DFT results

When the (110) surface of α-WB in I41/amd (6.6 Å film) is calculated with DFT-LDA, the calculated band gap is 0.00 eV. In experiments on bulk WB (I41/amd), the band gap is 0 eV (a metal, no gap).
We ran HSE06 hybrid DFT on InAlGa4As6 in P3m1 and found that its calculated band gap is 1.10 eV.
When the (11-20) surface of InAlSb2 in P3m1 (4.5 Å film) is calculated with HSE06@PBE, the calculated band gap is 2.04 eV.
When a nanosheet of LiPO$_{2}$H$_{2}$ in C2/m, #12 (1 layer) is calculated with HSE06@PBE, the calculated band gap is 6.81 eV.
We ran HSE06@PBE on zinc-blende InP in F-43m and found that its calculated band gap is 1.08 eV. Experimentally, InP (F-43m) has a band gap of 1.34 eV (zinc blende, 300 K).
We ran HSEsol on the (100) surface plane of In$_{2}$GaN$_{3}$ in I$\bar{4}$m2, #119 (6.9 Å film) and found that its calculated band gap is 1.42 eV.
When the (010) surface of HfTiSi2 in Pmc21 (10.3 Å film) is calculated with DFT (PBE), the calculated band gap is 0.00 eV.
We ran PBE+D3(BJ) on a nanosheet of Bi$_{3}$SbSeTe$_{5}$ in Cm, #8 (1 layer) and found that its calculated band gap is 0.91 eV.
When a nanosheet of InB$_{2}$N$_{3}$ in R$\bar{3}$c, #167 (3 layers) is calculated with PBE+D2, the calculated band gap is 2.12 eV.
When a nanosheet of Pt$_{3}$S$_{2}$Se$_{4}$ in C2/m, #12 (1 layer) is calculated with PBE0, the calculated band gap is 2.81 eV.
When the (11$\bar{2}$0) surface plane of CdMgSTe in P3m1, #156 (4.3 Å film) is calculated with PBE+D3, the calculated band gap is 2.94 eV.
When a sheet of Sb2S3 is calculated with DFT (PBE), the calculated band gap is 1.21 eV.
When SiGe$_{3}$P$_{4}$Br$_{4}$ in C2, #5 is calculated with DFT (PBE), the calculated band gap is 0.40 eV.
When a nanosheet of YCI in C2/m, #12 (1 layer) is calculated with r2SCAN+rVV10, the calculated band gap is 0.00 eV. Experimentally, bulk YCI (C2/m) has a band gap of 0 eV (a metal, no gap).
We ran HSE06@PBE on monoclinic zinc tungstate and found that its calculated band gap is 4.65 eV.
We ran DFT-LDA on a (11-20) film of HfZr (about 8 Å thick, with Al for the outermost Hf) and found that its calculated band gap is 0.00 eV.